DFT results

| Formula | Symmetry | System | Functional | Remark | Result | expt. |
|---|---|---|---|---|---|---|
| Ta$_2$NbCN$_2$ | Imm2 | - | DFT-PBE | - | average DOS within approximately ±0.4 eV of the Fermi level 0.247 states/eV per atom; total-energy difference E − E(ordered Amm2) 3.293 meV/atom | - |
| GaInAlN3 | Imm2 | on the lattice of ScInAlN3 | DFT-PBEsol | - | average distance from each atom to its closest neighbor 2.105 Å; ⟨d$_{NN}$⟩ (Ga site, 6-fold coordination) 2.200 Å | - |
| Sc2BiO4Br | P4/mmm | - | DFT-PBEsol | - | reciprocal of the direction-averaged inverse hole effective mass 1.230 mₑ | - |
| ordered Ge$_{1.5}$Si$_{1.5}$N$_4$ | P$\bar{6}$ | (0001)-plane biaxial strain: -1% | DFT-PBEsol | - | electron effective mass 0.38 mₑ | - |
| Cs$_3$PtO$_2$ | P4$_2$/mnm | - | DFT-PBE | doubtful | average DOS within approximately ±0.4 eV of the Fermi level 0.739 states/eV per atom | - |
| LaScO$_3$ (lanthanum scandate) | P3m1 | - | SevenNet-l3i5 (machine-learned potential) | - | volume per atom 14.2 A^3/atom | LaScO3 (Pnma): volume 13.31 Å³/atom (diffraction) |
| Ga$_2$BAl$_3$N$_6$ | P31m | (0001)-plane biaxial strain: -1% | PET-OMAD-S (machine-learned potential) | - | energy relative to the unstrained structure 3.102 meV/atom; mean biaxial stress (tension positive) -5.156 GPa | - |
| Co$_6$PtNi | P$\bar{6}$m2 | - | DFT-r2SCAN | - | formation enthalpy -0.07 eV atom⁻¹ | - |
| B2 TiAu | Pm-3m | - | DFT-PBE | - | average DOS within approximately ±0.2 eV of the Fermi level 1.197 states/eV per atom; avg. Fermi velocity v$_F$ 2.699 10⁵ m/s; near-E$_F$ spin polarization 24.83 %; maximum spin magnetic moment on a single atom 0.578 Bohr magnetons | TiAu (Pmma): ordered moment 0.15 μB (for Ti, at 2 K, by neutron diffraction, on a polycrystal) |
| ordered InSe$_{0.75}$S$_{0.25}$ | P$\bar{3}$m1 | P$\bar{3}$m1 site ordering, fraction of unlike pairs = 17% | rev-vdW-DF2 | - | total-energy difference E − E(ordered P3m1) 0.058 meV/atom | - |
| MgCdZn$_2$O$_4$ | Amm2 | - | DFT-PBE | - | lattice parameter a 3.355 Å; b lattice parameter 7.994 Å; c-axis lattice parameter 8.369 Å; volumetric mass density 4.905 g cm⁻³; average distance from each atom to its closest neighbor 2.015 Å; minimum first-shell distance around Cd 2.149 Å | - |
| MoRu | R-3m | - | DFT-PBEsol | - | formation enthalpy 0.13 eV atom⁻¹ | - |
| ordered MgS$_{0.5}$Se$_{0.5}$ | P$\bar{4}$m2 | - | DFT-PBEsol | - | volume per atom 24.3 A^3/atom | - |
| CdZnTeSe | R3m | under +2.4% shear between [1$\bar{1}$00] and [0001] | DFT-PBEsol | - | electron effective mass 0.07 mₑ | - |
| Hf3ZrS8 | C2/m | - | DFT (LDA) | - | ⟨d$_{NN}$⟩ (S site, 3-fold coordination) 2.506 Å | - |
| Sn$_2$Ge$_2$SeTe$_3$ | Cm | +0.75% [001] uniaxial strain | DFT-PBE | - | theoretical band-gap energy 0.23 eV | - |
| LiAg2Ge | Fm-3m | - | SCAN | - | theoretical band-gap energy 0.00 eV | - |
| IrPtSi$_2$ | P2$_1$/m | (001)-plane biaxial strain: -3.6% | DFT-PBE | - | volume per atom 14.3 A^3/atom | - |
| NbTa$_5$IrPt | Pmm2 | with the lattice vectors of NbMo$_5$IrPt | vdW-DF-cx | - | average DOS within approximately ±0.2 eV of the Fermi level 0.650 states/eV per atom | - |
| Gd$_2$Pd$_2$Pb | P4/mbm | - | PET-OMat-S (machine-learned potential) | - | volume per atom 23.5 A^3/atom | volume 22.54 Å³/atom (diffraction) |
| GeBiSbSe$_4$ | - | 2D sheet | DFT-PBEsol | - | IP 5.42 eV | - |
| ordered Zr$_{0.25}$Ti$_{0.75}$O$_2$ | Immm | (001)-plane biaxial strain: -1% | DFT-PBEsol | - | electron effective mass 0.93 mₑ | - |
| GeSb$_2$Se$_2$Te$_2$ | - | 2D sheet | HSE06@PBE | - | theoretical band-gap energy 0.86 eV | - |
| ordered ZnS$_{0.5}$Se$_{0.5}$ | P$\bar{4}$m2 | - | PW91 | doubtful: it includes the strain energy of another functional's geometry | relative total energy (P63mc phase taken as zero) -4.46 meV/atom | - |
| Ti$_3$MoSi$_8$ | P2/m | - | DFT-PBE | - | volumetric mass density 4.542 g cm⁻³; average distance from each atom to its closest neighbor 2.621 Å; lattice parameter a 4.683 Å; b lattice parameter 4.548 Å; c-axis lattice parameter 7.974 Å; β (conventional cell) 91.76 ° | - |
| NbW2MoS8 | Imm2 | - | GFN1-xTB (tight binding) | doubtful: the average over energy may be far from the value at the Fermi level itself, and can even change the other way | average DOS within approximately ±0.4 eV of the Fermi level 0.363 states/eV per atom | - |
| CuSnO$_2$ | P4mm | +1% (001) biaxial strain, out-of-plane dimension fixed | rev-vdW-DF2 | - | average DOS within approximately ±0.2 eV of the Fermi level 0.412 states/eV per atom; avg. Fermi velocity v$_F$ 3.278 10⁵ m/s; energy relative to the unstrained structure 2.180 meV/atom; mean biaxial stress (tension positive) 2.184 GPa | - |
| VSi | Cmmm | - | PET-OMat-S (machine-learned potential) | - | formation enthalpy -0.31 eV atom⁻¹ | - |
| MgRuP$_2$ | R3m | under 2 GPa | DFT-PBE | - | volume per atom 20.3 A^3/atom | - |
| GaAl2B3N6 | Amm2 | at 2 GPa | PET-OMAD-S+D3(BJ) (machine-learned potential) | - | volume per atom 10.4 A^3/atom | - |
| YMg | Pm-3m | on the lattice of YZn | DFT-r2SCAN | without LO-TO splitting | ω$_{max}$(Γ) 290 1/cm | - |
| MnNi$_2$Co | P3m1 | - | DFT-PBE | - | total magnetic moment per atom 0.45 μB per atom | - |